Calculated properties

Mg2HgCdS4 (I-42m) was studied in DD-r2SCANH with spin-orbit coupling, where its theoretical band gap E_g equals 3.23 eV.
Within DFT-HSE06, K2PdSe2 (Immm) is found to have a theoretical band gap E_g of 1.65 eV.
Al2CS (Pna21) was studied in DD-r2SCANH, where its theoretical band gap E_g equals 4.14 eV.
tetragonal Ni2PdSe2 (I4/mmm) was studied in DFT-r2SCAN, where its theoretical band gap E_g equals 0.00 eV.
Within DFT-r2SCAN, orthorhombic YZn11Al (Imm2) is found to have a theoretical band gap E_g of 0.00 eV.
tetragonal GdAgTe2 (P-421m) was studied in DFT-HSE06, where its theoretical band gap E_g equals 1.47 eV.
Within an optimally tuned hybrid with spin-orbit coupling, stannite CuZn2GaSe4 (I-42m) is found to have a theoretical band gap E_g of 2.17 eV.
Föppl-structure dilithium peroxide was studied in DFT-HSE06, where its theoretical band gap E_g equals 4.40 eV. When it is measured, the optical gap is 3.0 eV (powder, 295 K, UV/Vis diffuse reflectance).
Within DFT-r2SCAN, ScMn2Pd9 (P4/mmm) is found to have a theoretical band gap E_g of 0.00 eV.
Within DFT-HSE06, tetragonal GaSiO3 (I41/a) is found to have a theoretical band gap E_g of 4.41 eV.
La3AlC3 (Pmma) was studied in DFT-r2SCAN, where its theoretical band gap E_g equals 0.00 eV.
CuIn2AsS2 (I-4m2) was studied in DFT-HSE06, where its theoretical band gap E_g equals 0.70 eV.
hexagonal SmTaN2 (P63/mmc) was studied in DFT-r2SCAN (remark: 4f levels left out), where its theoretical band gap E_g equals 0.00 eV.
Pd2Ge (Pnma) was studied in DFT-r2SCAN, where its theoretical band gap E_g equals 0.00 eV.
spinel ZnSc2S4 was studied in DFT-HSE06, where its theoretical band gap E_g equals 1.54 eV. In experiments on it, the band gap is 2.07 eV (powder, diffuse reflectance).
tetragonal Li2HgSiTe4 (I-42m) was studied in DFT-HSE06, where its theoretical band gap E_g equals 1.61 eV.
sulvanite (Cu3VS4) was studied in DFT-HSE06, where its theoretical band gap E_g equals 2.03 eV. In the lab, it shows an optical gap of 1.3 eV (at an unstated temperature, by infrared absorption).
α-silver orthovanadate was studied in DFT-HSE06, where its theoretical band gap E_g equals 2.36 eV.
Within DFT-HSE06, LiRhHfO4 (Imma) is found to have a theoretical band gap E_g of 3.08 eV.
orthorhombic calcium thioaluminate (Fddd) was studied in r2SCANh, where its theoretical band gap E_g equals 4.53 eV. Measurements on it find a band gap of 4.83 eV (single crystal, 13 K, optical absorption).
CuAu-ordered GaAlAs2 (P-4m2) was studied in r2SCAN+rVV10, where its theoretical band gap E_g equals 1.45 eV.
trigonal Ca2In2SeS4 (P-3m1) (start: HSE06) was studied in GW (G0W0@HSE06), where its theoretical band gap E_g equals 1.84 eV.
Within DFT-HSE06, monoclinic Ge3As2P (C2/m) is found to have a theoretical band gap E_g of 1.29 eV.
Within HSE06+D3, SiS2 (P63mc) is found to have a theoretical band gap E_g of 2.08 eV.
cubic Na3Pt4Ge4 (I-43m) was studied in DFT-r2SCAN, where its theoretical band gap E_g equals 0.00 eV.
Within DFT-r2SCAN, cubic Ga3Se4 (Fd-3m) is found to have a theoretical band gap E_g of 0.00 eV.
orthorhombic CsNdZnTe3 (Cmcm) was studied in DFT-r2SCAN (remark: 4f levels left out), where its theoretical band gap E_g equals 1.74 eV.
Within DFT-r2SCAN, zirconium tin carbide MAX phase is found to have a theoretical band gap E_g of 0.00 eV.
Within DFT-HSE06, tetragonal VTeI (I-4m2) is found to have a theoretical band gap E_g of 1.00 eV.
Within an optimally tuned hybrid with spin-orbit coupling, tetragonal magnesium germanium nitride (I-42d) is found to have a theoretical band gap E_g of 4.46 eV. Experimentally, MgGeN2 (Pna21) has a band gap of 4.28 eV (film, optical transmittance).
Within DD-RSH-CAM with spin-orbit coupling, defect chalcopyrite zinc gallium telluride is found to have a theoretical band gap E_g of 1.78 eV. As measured, it has a band gap of 1.35 eV (defect chalcopyrite, 298 K).
monoclinic CaGe(PO4)2 (C2/c) was studied in PBE0, where its theoretical band gap E_g equals 7.22 eV.